DFT results

We ran PBEsol on HfWS$_4$ (space group P$\bar{4}$m2, no. 115) and found that its volume is 18.0 Å³ per atom.
When NaH (space group Fm-3m) (+1.2% uniaxial strain along [001]) is calculated with PBEsol, the volume is 13.9 Å³ per atom. Measurements on unstrained NaH (Fm-3m) find a volume of 14.53 Å³/atom (diffraction).
When MgLaYO$_4$ (space group I4mm, no. 107) is calculated with MS2, the volume is 12.7 Å³ per atom.
We ran GFN1-xTB (tight binding) on SnGeSi$_4$ (space group P3m1, no. 156) (uniaxial strain ε = +1.5% along [1$\bar{1}$00]) and found that its volume is 24.0 Å³ per atom.
We ran PET-OMAD-S (machine-learned potential) on TiMoCoAu (space group P4mm, no. 99) (biaxially strained by -0.8% in the (001) plane) and found that its volume is 14.3 Å³ per atom.
When ordered Hf$_{0.75}$Zr$_{0.25}$O$_2$ (space group Amm2, no. 38) (uniaxial strain ε = -1.6% along [100]) is calculated with optB88-vdW, the volume is 11.0 Å³ per atom.
When BC8 elemental silicon is calculated with PBEsol, the volume is 18.2 Å³ per atom. As measured, it has a volume of 18.26 Å³/atom (diffraction).
When Bi$_3$Te$_2$Se (space group P3m1, no. 156) is calculated with PET-OMat-S+D3(BJ) (machine-learned potential), the volume is 32.4 Å³ per atom.
We ran PET-MAD-S 1.6 (machine-learned potential) on MnRuP$_2$ (space group P2$_1$/m, no. 11) (biaxially strained by -4.5% in the (100) plane) and found that its volume is 11.4 Å³ per atom.
When Ga4TeSeS2 (space group Pm) is calculated with PBEsol, the volume is 25.6 Å³ per atom.
When LiInNF (space group R3m, no. 160) is calculated with PBE+D3(BJ), the volume is 12.8 Å³ per atom.
When Hf$_2$Si$_3$C$_3$Sn$_2$ (space group R3m, no. 160) is calculated with rev-vdW-DF2, the volume is 16.5 Å³ per atom.
We ran AM05 on Na$_2$Mg$_2$CS (space group P4mm, no. 99) and found that its volume is 18.1 Å³ per atom.
When Sn2SeTe (space group R-3m) is calculated with PBE, the volume is 30.1 Å³ per atom.
When CoAg (space group P4/mmm, no. 123) is calculated with WC, the volume is 13.9 Å³ per atom.
When titania(B) (biaxially strained by -2% in the (001) plane) is calculated with SevenNet-0 (machine-learned potential), the volume is 12.0 Å³ per atom. Experiment gives unstrained TiO2 (P42/mnm) a volume of 10.40 Å³/atom (diffraction).
When elemental iron (space group I4/mmm, no. 139) is calculated with AM05, the volume is 10.1 Å³ per atom. Experimentally, Fe (Im-3m) has a volume of 11.64 Å³/atom (10 K, diffraction).
When Li3Te4TaO12 (space group P1) (-1.5% biaxial strain in the (001) plane) is calculated with PBE, the volume is 14.4 Å³ per atom.
We ran optB88-vdW on SnSi3O8 (space group C2) and found that its volume is 13.6 Å³ per atom.
We ran WC on CaSn (space group Cmcm) (-1% uniaxial strain along [001]) and found that its volume is 29.4 Å³ per atom.
When wurtzite beryllia (biaxially strained by -0.5% in the (0001) plane) is calculated with MACE-MPA-0 (machine-learned potential), the volume is 7.0 Å³ per atom. As measured, unstrained BeO (P63mc) has a volume of 6.90 Å³/atom (diffraction).
We ran rigid-ion Morse (force field) on iron(III) titanate (space group Cmcm, no. 63) (biaxially strained by +1.5% in the (100) plane) and found that its volume is 11.2 Å³ per atom. As measured, unstrained Fe2TiO5 (Cmcm) has a volume of 11.32 Å³/atom (diffraction).
We ran PET-OMAD-S (machine-learned potential) on Cu$_2$FCl (space group P4/mmm, no. 123) (pressurized to 8 GPa) and found that its volume is 12.3 Å³ per atom.
When ordered ZnS$_{0.5}$Se$_{0.5}$ (space group R3m, no. 160) is calculated with PET-OMat-S (machine-learned potential), the volume is 21.9 Å³ per atom.
We ran PBE+D3(BJ) on Ag2CdGeO4 (space group P-3m1) and found that its volume is 12.9 Å³ per atom.
We ran r2SCAN on zinc aluminate spinel (space group Fd$\bar{3}$m, no. 227) (biaxially strained by +1.2% in the (001) plane) and found that its volume is 9.5 Å³ per atom. Experiment gives unstrained ZnAl2O4 (Fd-3m) a volume of 9.44 Å³/atom (diffraction).
We ran SevenNet-0 (machine-learned potential) on H2HgO4Sn (space group Pmc2_1) and found that its volume is 11.5 Å³ per atom.
We ran PW91 on hexagonal moly disilicide and found that its volume is 13.7 Å³ per atom. When MoSi2 (I4/mmm) is measured, the volume is 13.42 Å³/atom (diffraction).
When rock salt tin monotelluride is calculated with PBE, the volume is 33.4 Å³ per atom. Measurements on it find a volume of 31.55 Å³/atom (diffraction).
When h-BN (space group P63/mmc) (-3% biaxial strain in the (0001) plane) is calculated with GFN1-xTB (tight binding), the volume is 8.7 Å³ per atom. Measurements on unstrained BN (P63/mmc) find a volume of 9.04 Å³/atom (diffraction).
We ran LDA on CuGaBr$_4$ (space group C2/m, no. 12) (uniaxial strain ε = +0.5% along [010]) and found that its volume is 22.6 Å³ per atom.
When HfMoO$_5$ (space group Pm, no. 6) (biaxially strained by +0.75% in the (001) plane) is calculated with PET-OMat-S+D3(BJ) (machine-learned potential), the volume is 13.8 Å³ per atom.